DFT results

Sc2Se2Te in Immm
functional: DD-r2SCANH
theoretical E_gap: 1.55 eV

rhombohedral SnGeSeTe in R3m, biaxial ε∥ = -1.5%, (0001) plane
functional: BEEF-vdW
theoretical E_gap: 0.42 eV

NbO in Pm-3m, at 7.5 GPa
functional: hybrid DFT (HSE06)
theoretical E_gap: 0.00 eV
measured: NbO (NaCl type, Pm-3m) at ambient pressure: band gap 0 eV (a metal, no gap)

rhombohedral TaV2MoO6 in R3, P = 2.5 GPa
functional: hybrid DFT (HSE06)
remark: doubtful
theoretical E_gap: 1.99 eV

tetragonal Si3Ge2Sn in I-4m2, P = 1 GPa
functional: DFT (r2SCAN)
theoretical E_gap: 0.36 eV

tetragonal MoCo in P4/mmm
functional: optB88-vdW
theoretical E_gap: 0.00 eV

trigonal LaAgZnAs2 in P3m1, fixed LaAgZnP2 cell
functional: DFT (r2SCAN)
theoretical E_gap: 0.49 eV

Sc3BiSe4Cl4 in Cm
functional: mBEEF
theoretical E_gap: 2.33 eV

monoclinic AuPS2 in Pm, biaxial ε∥ = -1%, (100) plane
functional: rVV10
theoretical E_gap: 0.48 eV

Heusler TiRu2Sn in Fm-3m
functional: hybrid DFT (HSE06)
theoretical E_gap: 0.70 eV

monoclinic Lu2InSn3O6 in C2/m
functional: MS-PBEl
theoretical E_gap: 0.00 eV

orthorhombic Ir2CoCuAl4 in C222
functional: hybrid DFT (HSE06)
theoretical E_gap: 0.00 eV

orthorhombic PbHfO3 in Ima2
functional: DFT (r2SCAN)
theoretical E_gap: 2.27 eV
measured: PbHfO3 (perovskite, Pbam): band gap 3.4 eV (optical measurement)

hexagonal Rh3Al in P63/mmc, fixed Rh3In cell
functional: DFT (LDA)
theoretical E_gap: 0.00 eV

monoclinic Cd2Hg3STe4 in Cm, ε = -2.4% along [010], all other strain components zero
functional: DFT-PBEsol
theoretical E_gap: 0.00 eV

BiGa3S2Te4 in R3m
functional: HISS
theoretical E_gap: 0.00 eV

rhombohedral Nb5V2 in R-3m
functional: DFT (r2SCAN)
theoretical E_gap: 0.00 eV

monoclinic TeSePtS6 in Cm
functional: HSE12s
theoretical E_gap: 0.84 eV

half-Heusler TiCoAs in F-43m, P = 12 GPa
functional: DD-r2SCANH
theoretical E_gap: 1.80 eV

wurtzite GaN in P63mc, +3% shear strain between [0001] and [1-100]
functional: BEEF-vdW
theoretical E_gap: 1.66 eV
measured: unstrained GaN (P63mc): band gap 3.4 eV (bulk)

rhombohedral InGaSSe2 in R3m
functional: HSE06+D3
theoretical E_gap: 1.52 eV

tetragonal Li2ZnGeTe4 in I-4
functional: HISS+SOC
theoretical E_gap: 1.79 eV

monoclinic Cu4SiGeTe6 in Cm
functional: hybrid DFT (HSE06)
theoretical E_gap: 0.00 eV

hexagonal AgLuZn in P-62m
functional: DFT (r2SCAN)
theoretical E_gap: 0.00 eV

orthorhombic Ge2ZrTiO8 in Imm2
functional: hybrid DFT (HSE06)
theoretical E_gap: 3.43 eV

monoclinic MgCN2 in C2/m
functional: DFT-PBEsol
theoretical E_gap: 3.64 eV

tetragonal VPd2Au in P4/mmm, fixed VPd2Cu cell
functional: DFT-PBEsol
theoretical E_gap: 0.00 eV

tetragonal Ti2PtPd in P4/mmm
functional: hybrid DFT (HSE06)
theoretical E_gap: 0.00 eV

Mg5SSe4 in Immm, +2.4% uniaxial strain along [010]
functional: r2SCAN+rVV10
theoretical E_gap: 2.40 eV

trigonal Cd2OS in P3m1, P = 0.5 GPa
functional: hybrid DFT (HSE06)
theoretical E_gap: 0.58 eV

tetragonal Ag4Sc in I4/m
functional: WC
theoretical E_gap: 0.00 eV

monoclinic Mg4AsPN6 in Cm
functional: hybrid DFT (HSE06)
theoretical E_gap: 4.49 eV